Calculated properties

Compound	Space group	Case	Theory	Computed energy gap [eV]	experiment
SbB₃O₆	C2	-	DFT (r2SCAN)	4.45	-
NaBS2	R-3c	-	hybrid DFT (HSE06)	3.42	-
Cs₂ZnF₄	I4/mmm	-	hybrid DFT (HSE06)	7.06	-
Ba(SeCN)₂	C2/c	-	hybrid DFT (HSE06)	4.58	-
beta-K2SO4-type dibarium silicate	-	-	hybrid DFT (HSE06)	6.42	-
FeSbTe	P21/c	-	hybrid DFT (HSE06)	0.73	-
LaNi2P2	I4/mmm	no spin	DFT (r2SCAN)	0.00	LaNi2P2 (I4/mmm): band gap 0 eV (a metal, no gap)
MgTa₂N₄	Cmcm	-	hybrid DFT (HSE06)	1.29	-
orthorhombic barium silicide	-	-	DD-RSH-CAM with spin-orbit coupling	1.29	band gap 1.3 eV (orthorhombic BaSi2 type, 300 K, indirect)
Ca₃AlN₃	P2₁/c	-	DFT (r2SCAN)	3.10	-
CuPdS2	Pmna	-	DFT (r2SCAN)	0.00	-
β-tellurium(VI) oxide	-	-	hybrid DFT (HSE06)	3.08	band gap 3.25 eV (VF3-type rhombohedral (phase I, beta-TeO3), powder)
CdZnGe2P4	I-4	-	hybrid DFT (HSE06)	1.84	-
ordered Mg₀.₅Hg₀.₅Se	I4̄2d	-	G0W0 with spin-orbit coupling	1.87	-
Rb₂PdP₂	Cmcm	-	hybrid DFT (HSE06)	1.77	-
Y2CS	R-3m	start: HSE06	GW (G₀W₀@HSE06)	0.64	-
MgInGaS₄	I4̄	-	DFT (r2SCAN)	2.79	-
β-tin Ge	I41/amd	-	r2SCAN+rVV10	0.00	-
MoAs₂O₇	P2₁/c	-	DD-RSH-CAM with spin-orbit coupling	5.12	-
ordered CdSe₀.₅S₀.₅	P3m1	-	DD-RSH-CAM with spin-orbit coupling	2.13	-
Ag₂HgSiSeS₃	Cm	-	G0W0 with spin-orbit coupling	1.48	-
ordered Mg₀.₂Zn₀.₈S	P3m1	-	hybrid DFT (HSE06)	3.51	-
TiW₂O₈	C2/m	-	optB86b-vdW	2.40	-
ScPtAl	Pnma	-	r2SCANh	0.00	-